Simulation summary

Ga₄In₃Sb₄As₃ (R3m) by SG4 → atomic volume 28.4 Å^3/atom
Co₃Mn (P6₃/mmc), (0001) in-plane biaxial strain of +2% by DFT-PBEsol → strain perpendicular to the (0001) plane -1.165 %
MnFe3Pd (I4mm) by vdW-DF-C09 → N(E) within ~0.2 eV of EF 1.182 states/eV per atom, spin polarization near the Fermi level -4.37 %, maximum spin magnetic moment on a single atom 3.168 μ_B
Ga₅N₂Sb₃ (R3m) by DFT-r2SCAN → N(E) within ~0.2 eV of EF 0.163 states/eV per atom
C6H9N5Pd (P-1), at 4 GPa by HSE06+D3(BJ) → theoretical lowest direct bandgap 4.375 eV
Zn₄Sn₄Te₃Se₅ (Cm) by DFT-HSE06 → N(E) within ~0.4 eV of EF 0.124 states/eV per atom
WO3 (P4/nmm), +0.75% shear strain between [001] and [100] by N12-SX → theoretical lowest direct bandgap 1.998 eV, strain energy 0.162 meV per atom, σ_shear 0.492 GPa [measured: unstrained WO3 (P21/c): smallest direct gap 3.5 eV (direct optical gap, photoelectrochemical)]
AlCoFe (P3m1) by DFT (LDA) → N(E) within ~0.2 eV of EF 0.650 states/eV per atom, spin polarization near the Fermi level 22.30 %, maximum spin magnetic moment on a single atom 2.439 μ_B
alpha-SnSe (Pnma), +0.75% uniaxial strain along [001] by rev-vdW-DF2 → direction-averaged hole mass mh (harmonic mean) 0.264 m₀, strain energy 0.086 meV per atom, axial stress under uniaxial loading (tensile positive) 0.162 GPa [measured: unstrained SnSe (Pnma): hole mass 0.35 m_e (photoemission)]
AgCrZr₂ (P4/mmm), (001) in-plane biaxial strain of -1% by PBEsol+DMFT → theoretical energy band gap 0.00 eV
Mg₃Zn₂S₄Se (R3m) by mBJ → direction-averaged hole mass mh (harmonic mean) 0.863 m₀
Ga₂B₂P₃Sb (R3m) by DFT-PBEsol → direction-averaged hole mass mh (harmonic mean) 0.236 m₀
CrAsSiO (Pmmn), up-up-down-down spin configuration by DFT-r2SCAN → theoretical energy band gap 0.00 eV
Sn₃HfS₄Te₄ (C2) by MACE-MPA-0 (machine-learned potential) → formation enthalpy -0.50 eV per atom
Fe₆CN₂ (P3̄1m) by OFR2 → theoretical energy band gap 0.00 eV
Mg2Sn2SbPAs2 (P1) by DFT-PBEsol → formation enthalpy -0.21 eV per atom
InZr₂N MAX phase, +1% strain along [0001], no Poisson relaxation by MGGAC → theoretical energy band gap 0.00 eV
Pb2Hg3SeTe4 (I4mm) by DFT-r2SCAN → volumetric mass density 8.761 g/cm3, ⟨dNN⟩ 2.930 Å, a 4.472 Å, c-axis lattice parameter 30.43 Å, avg. 1NN shell distance (Hg site) 3.061 Å
Co₄Sc₅Sb (P4/mmm), in the ferromagnetic phase by DFT-PBEsol → a 3.077 Å, c-axis lattice parameter 17.09 Å, volumetric mass density 5.978 g/cm3, ⟨dNN⟩ 2.700 Å
Al₄CuAg₂ (R3̄m) by MACE-MPA-0 (machine-learned potential) → atomic volume 16.9 Å^3/atom
C₆H₁₃ClN₂ (Cmc2₁), at 3 GPa by r2SCAN+D3(BJ) (remark: doubtful: two programs disagree under rVV10) → direction-averaged hole mass mh (harmonic mean) 5.522 m₀
β-CuCNS (R3m) by mBEEF → atomic volume 17.3 Å^3/atom [measured: CuCNS (Pbca): volume 16.53 Å³/atom (diffraction)]
MgLaNi2Ga2 (P-3m1), +1.6% biaxial strain in the (0001) plane by DFT (LDA) → N(E) within ~0.2 eV of EF 0.622 states/eV per atom, strain energy 5.561 meV per atom, average in-plane normal stress (+ tensile, − compressive) 3.332 GPa
Sn₄C₂TeSe (P6̄m2) by DFT-PBEsol → formation enthalpy 0.56 eV per atom